First-principles data

Mn₂AuC (P6₃/mmc, No. 194), neutral Au vacancy defect (Vac_Au), relative to the pure elements, supercell of 32 atoms / r2SCAN+rVV10 (remark: doubtful: it includes the strain energy of another functional's geometry) / E_f: 1.64 eV
BiSbOS₂ (Cmme, No. 67), As replacing S (As_S) (4-fold site), 1/12 substitution / DD-RSH-CAM / maximum local spin moment: 0.099 Bohr magnetons
In₄Ga₃N₇ (Cm, No. 8), As replacing N (As_N) (site 6 of 7), 1/21 substitution / HSE06 / energy of substitution: 1.75 eV
MgInAl (I4mm, No. 107), neutral Mg-on-Al antisite (Mg_Al), periodic cell with 27 atoms / LDA / near-Fermi-level density of states (DOS, window half-width ≈ 0.4 eV): 0.426 states/eV per atom
CaSn2S3 (I4/mmm), (110) surface, 5.7 Å film / r2SCAN+SOC / electron affinity χ: 2.52 eV
chalcopyrite ZnGeP2 (I-42d), Co substituting for Ge, 1 in 8 / MACE-MPA-0+D3(BJ) (machine-learned potential) / energy of substitution: 0.38 eV
Sc₃PdGa₂(101) surface (P4/mmm, No. 123), 12.6 Å thick film / PBEsol / vacuum work function: 3.47 eV
anti-K2NiF4-type K₄OBr₂ / LDA / computed band gap: 0.84 eV
Ti₆SnSb₂(101̄0) surface (P6̄2m, No. 189), 18.6 Å thick film / HSE06 / vacuum work function: 3.80 eV
strontium metaniobate (C2/m, No. 12) / MACE-MPA-0 (machine-learned potential) / V/N: 15.3 Å3/atom [experiment: SrNb2O6 (P21/c): volume 13.18 Å³/atom (diffraction)]
LaSeO₃F(001) surface (P2₁/m, No. 11), 20.1 Å thick film / HSE06 / E_vac − E_VBM: 6.05 eV
LaOH(110) surface (F4̄3m, No. 216), 9.9 Å thick film / PBEsol / E_vac − E_VBM: 4.22 eV
Hf₂ZrTiSe₈ (P2/m, No. 10), 2D sheet, 1-layer / HSE06+D3 / computed Eg^dir: 0.874 eV
Ga₆NP₄As (R3, No. 146) / PET-OMAD-S (machine-learned potential) / formation enthalpy: -0.34 eV atom⁻¹
In₃Ga₃P₂Sb₄ (Cm, No. 8), Al replacing In (Al_In) (site 3 of 3), 1/9 substitution / r²SCAN / cell parameter a: 14.40 Å / b-axis lattice constant: 4.311 Å / c lattice constant: 12.23 Å / ⟨d⟩ from the doped site to its 4 NNs: 2.566 Å / relative variation of the volume per atom: -1.177 %
BaRhPt₂Ga₄(101̄0) surface (R3̄m, No. 166), 6.1 Å thick film / HISS / vacuum work function: 3.84 eV
Ta3Mo2 (I4/mmm), neutral H interstitial, 25-atom cell, Mo-rich / HSE06 (remark: doubtful: it includes the strain energy of another functional's geometry) / E_f: -0.50 eV
Hf₂Zr₂MoWIr₂ (P4̄m2, No. 115) / r2SCAN-L / V/N: 17.9 Å3/atom
W₂MoAl₃N₆ (P3m1, No. 156), neutral N vacancy defect (Vac_N) (site 2 of 6), periodic cell with 48 atoms / PBEsol (remark: doubtful) / cell spin magnetic moment: 0.000 Bohr magnetons
V₁₁Cr(010) surface (Cmmm, No. 65), 12.5 Å thick film / HSE06 (remark: doubtful: it includes the strain energy of another functional's geometry) / E_surf: 2.70 J m-2
PbNb₂V₂O₁₁ (R3̄m, No. 166) / r²SCAN / directionally averaged hole effective mass (harmonic mean): 1.809 mₑ / median optical transition energy E_med: 5.994 eV
Sr2Pd2Ga (Fdd2), (100) surface, 10.1 Å film / SG4 / near-Fermi-level density of states (DOS, window half-width ≈ 0.2 eV): 0.705 states/eV per atom
IrNiCuAl (F-43m), (110) surface, 6.2 Å film / BEEF-vdW / computed band gap: 0.00 eV
MgInCl₃ (Pm3̄m, No. 221), Br replacing Cl (Br_Cl), 1/24 substitution / r²SCAN (remark: doubtful: the cell's symmetry or starting geometry may have kept it from a lower structure) / energy of substitution: 0.54 eV